Calculated properties

We ran PBE+D3(BJ) on AlAsS₂Se₂ (P-4) and found that its mean electron effective mass is 0.72 m_e. We ran LDA on ZnCdTi₂C₂Se₂ (Pmm2) (1 + 1 superlattice) and found that its density of states within about 0.4 eV of the Fermi level is 0.174 states/eV per atom. We ran GGA-PBEsol on Cd₃HgSeSTe₂ (P3m1) (2 + 2 superlattice) and found that its density is 6.177 g/cm³, its mean distance to the nearest neighbour is 2.649 Å, its lattice constant a is 4.407 Å, its lattice constant c is 28.91 Å, its mean distance from Se to its 4 nearest neighbours is 2.662 Å and its mean distance from S to its 4 nearest neighbours is 2.601 Å. We ran r²SCAN on MgScAu₆ (P-6m2) (1 + 1 superlattice) and found that its formation energy is -0.51 eV/atom. When BaSrMoWO₆ (P4mm) (1 + 1 superlattice) is calculated with PET-OMat-S (machine-learned potential), the shear modulus (Hill average) is 62.01 GPa, the Young's modulus (Hill average) is 163.9 GPa and the highest zone-centre vibration of the computed cell is 644.1 cm⁻¹. We ran GGA-PBE on In₄AlGaN₆ (Pc) (2 + 2 superlattice) (remark: doubtful: it includes the strain energy of another functional's geometry) and found that its formation energy is -0.13 eV/atom. When a free-standing 2D crystal of SnSSe (two layers, turned 180°, Se over S) is calculated with HSEsol (remark: doubtful), the electron affinity is 5.64 eV. We ran PW91 on fcc Pt and found that its volume is 15.7 Å³/atom. Experiment gives Pt (Fm-3m) a volume of 15.08 Å³/atom (diffraction). We ran mBJ on Li3PS4 (I-42m) and found that its mean electron effective mass is 1.46 m_e. We ran rSCAN on a free-standing 2D crystal of ZrS₂ (two layers, turned 180°, S over S) and found that its ionization energy is 6.75 eV. We ran rSCAN on HfZrGeSiO₈ (P2) (2 + 2 superlattice) (remark: doubtful: it includes the strain energy of another functional's geometry) and found that its formation energy is -3.16 eV/atom. We ran r²SCAN+rVV10 on Ge₄SSeTe₂ (Pm) and found that its mean distance from Ge to its 3 nearest neighbours is 2.630 Å.